First-principles data

Compound & Symmetry & System & Method & Remark & Result & measured \\
\hline
monoclinic Y3ScGeBiS2 & Pm & - & PBEsol & - & average volume per atom 23.0 Å³ per atom & - \\
BaNbP2O8 & P-3m1 & +1.12% shear strain between [0001] and [1-100] & PBEsol & doubtful: a missing or small moment may come from starting with too little spin, or none & N(E) within ~0.4 eV of EF 0.361 states/eV per atom & - \\
orthorhombic PdNi & Cmcm & opposite spins on successive (001) layers & mBEEF & - & calculated band gap Eg 0.00 eV & - \\
Al4Te3S3 & Cm & - & PBEsol & - & formation energy -0.73 eV/atom & - \\
rhombohedral MgLa2MnO6 & R-3 & - & rVV10 & - & average volume per atom 12.0 Å³ per atom & - \\
rock-salt ZrC & Fm-3m & - & PBEsol & without LO-TO splitting & highest-frequency Γ mode without LO–TO splitting 442 1/cm & zone-centre TO phonon = 13 THz (zone-centre optical mode, TO and LO not distinguished) \\
BeZn6Te7 & R3 & - & HSE06 & - & calculated min. direct gap 2.447 eV; reciprocal of the direction-averaged inverse hole effective mass 0.249 m_0 & - \\
monoclinic C26H10F4S4 & P2_1/c & at a pressure of 1.5 GPa & rev-vdW-DF2 & - & average volume per atom 10.4 Å³ per atom & C26H10F4S4 (P21/c) at ambient pressure: volume = 11.46 Å³/atom (113 K, diffraction) \\